BaZnCl4 in Pbcn, (001) face, 6.8 Å film by HSE12 => EA 2.44 eV
Hf2TiSe6 in P-31m, two-dimensional crystal, 4 layers by rVV10 => EA 5.42 eV
Cs3VO2S2 in Imm2, (100) face, 16.3 Å film by vdW-DF3-opt2 => EA 2.08 eV
CsAu2F7 in C2/c, (001) face, 12.6 Å film by GGA-PBEsol => EA 5.83 eV
hexagonal gadolinium oxysulfide in P-3m1, (11-20) face, 7.6 Å film by r²SCAN => EA 1.87 eV
Hf3S2SeTe3, neutral selenium-site vacancy (V_Se) in a sheet, 36-atom cell by HSE (remark: doubtful: the k-mesh, or the interpolation on it, may be too coarse) => EA 4.39 eV
Cs2CaCd2S4 in C2/m, (010) surface, 4.2 Å film by HSE12 => EA 2.14 eV
SnBiSe3 in P2_1/m, (010) face, 8.1 Å film by HSE => EA 3.88 eV
anatase titanium dioxide, (110) face, 6.7 Å film by r²SCAN => EA 4.22 eV; vs expt.: TiO2 (anatase, I41/amd): electron affinity = 3.9 eV
AuSnSb2 in I-42d, (110) face, 9.0 Å film by TASK => EA 4.39 eV
Sn5S6 in C2/m, (010) face, 11.2 Å film by GGA-PBEsol => EA 4.48 eV
MgCdO2 in Pmmn, (010) face, 4.5 Å film by r²SCAN+D3(BJ) => EA 3.25 eV
rubidium uranate in I4/mmm, (100) face, 10.8 Å film by TASK => EA 1.87 eV
Pb4SnSe2Te3 in Cm, (010) face, 4.4 Å film by GGA-PBEsol => EA 3.57 eV
Sc2PAs in P6_3/mmc, (11-20) face, 7.5 Å film by r²SCAN => EA 4.20 eV
RbTlZn2Sb2 in P-3m1, (11-20) face, 6.8 Å film by DFT-LDA => EA 3.47 eV
lithium oxide in Fm-3m, (110) face, 11.3 Å film by vdW-DF3-opt1 => EA 1.66 eV
calcium magnesium oxide, (010)-cut slab, about 9 Å thick, with Cd for the outermost Mg by r²SCAN => EA 1.46 eV
Mg5S4Se in I4/mmm, (100) face, 3.7 Å film by GGA-PBEsol => EA 3.39 eV
CdS in Pmmn, (010) surface, 6.4 Å film by HSEsol+SOC => EA 3.92 eV; vs expt.: CdS (P63mc): electron affinity = 4.8 eV (single crystal, photoemission)
BaCa2Br6 in P-31m, (11-20) face, 3.7 Å film by GGA-PBEsol => EA 2.49 eV
SrScAgTe3 in P2_1/m, (010) face, 8.5 Å film by GGA-PBEsol => EA 3.65 eV
Bi2Sb4Se4Te5 in Cm, two-dimensional crystal, 1 layer by HISS (remark: doubtful) => EA 4.45 eV
PbSnO3 in R-3c, (11-20) surface, 11.6 Å film by r²SCAN+rVV10 => EA 4.22 eV